Task: estimate the r2SCAN+rVV10 result for Sc2Si2O7 (Pnma).
Answer: mean atomic volume 11 Å³ per atom
Measurements on Sc2Si2O7 (C2/m) find a volume of 11.47 Å³/atom (diffraction).

Task: estimate the QSGW with the vertex result for 3C-SiC.
Answer: fundamental gap from vertex-corrected quasiparticle self-consistent GW 2.80 eV and lowest direct QP bandgap (QSGW incl. vertex correction) 6.12 eV
Experimentally, SiC (F-43m) has a band gap of 2.36 eV (3C, 298 K) and a smallest direct gap of 6.0 eV (cubic, 300 K).

Q: What does Boltzmann equation in PET-MAD, on a structure that the potential relaxed and DFT didn't, with Hf's mass set to 72.6 give for HfGe2O6 (P42/mnm) (temperature: 300, grain: 20, mass of: Hf, mass: 72.6)?
A: The mean LTC at 300 K and 20 nm grain size from BTE calculations with a machine-learned force field after changing the mass of one element is 7.05 W/m·K.

Q: What does DFT-r2SCAN give for PbHf(BO3)2 (R-3)?
A: The bulk modulus B_0 is 116 GPa.

Q: What does DFT-r2SCAN give for Ca2AgCuO4 (Cmce)?
A: The net magnetization is 0.0 μ_B/atom.

Q: What does HSE06+D3 give for RbAgHgTe2 (Pnma)?
A: The net magnetization is 0.0 μ_B/atom.

Q: What does an NMR calculation (GIPAW in r2SCAN-L) give for Be2PH (Pmc21)?
A: The largest ³¹P magnetic shielding span (σ_33 − σ_11) is 278 ppm.

Task: estimate the r2SCAN+rVV10 result for Sr(IO3)2 (P21).
Answer: density ρ 5.31 g/cm³ and cohesive energy 3.60 eV per atom
Measurements on Sr(IO3)2 (P-1) find a density of 5.045 g/cm³ (288 K).

Task: estimate the DFT-r2SCAN result for calcite-type AlBO3 (R-3c).
Answer: formation energy -3.0 eV per atom

Task: estimate the DFT-r2SCAN result for NaAgIn2Se2S2 (R-3m).
Answer: net magnetization 0.0 μ_B/atom

Task: estimate the DFT-r2SCAN result for SrRhIrP2 (P3221).
Answer: e-ph coupling parameter for 0.1 doped holes per atom using the r²SCAN functional 0.46, logarithmic average phonon frequency ω_log at 0.1 holes per atom in r2SCAN 19.1 meV, superconducting critical temperature T_c at a hole doping of 0.1 per atom (anisotropic theory, r2SCAN) 1.6 K and r2SCAN T_c for p-type doping of 0.1 holes per atom 1.6 K

Task: estimate the r2SCAN+rVV10 result for CaTe (Pm-3m).
Answer: net magnetization 0.0 μ_B/atom

Task: estimate the DFT-r2SCAN result for Ac2S3 (R-3c) (temperature: 300).
Answer: largest eigenvalue of κ_lat (r2SCAN, phonon BTE, T = 300 K) 3.55 W/m·K, κ_L (avg., isotopically pure, 300 K, r2SCAN-BTE) 3.41 W/m·K, relative weight of four-phonon processes in the scattering of heat-conducting phonons at 300 K (r2SCAN Boltzmann transport) 6.0 %, phonon mean-free-path at a normalised accumulated thermal conductivity of 0.5 at 300 K (Peierls–Boltzmann equation, r²SCAN) 84.4 nm, κ_ph,a (300 K, r2SCAN BTE) 3.55 W/m·K and lattice contribution to the thermal conductivity along b at 300 K (Boltzmann transport, r2SCAN meta-GGA) 3.55 W/m·K

Q: What does r2SCAN+rVV10 give for MgSb2 (Immm)?
A: The bulk modulus B_0 is 57 GPa.

Q: What does ensemble Monte Carlo (on r2SCAN's valleys corrected by HSE06) give for ordered Hg0.25Zn0.75Se (I-42m) (bands: hse06, direction: fastest, kelvin: 300, field: 100, length: 50)?
A: The electron ⟨v⟩ over the first 50 nm travelled at F = 100 kV/cm is 3.92 10⁷ cm/s and the Monte Carlo electron mobility along the field is 1000 cm²/Vs.

Task: estimate the rev-vdW-DF2 result for SnICl (Pnma).
Answer: formation energy -0.8 eV per atom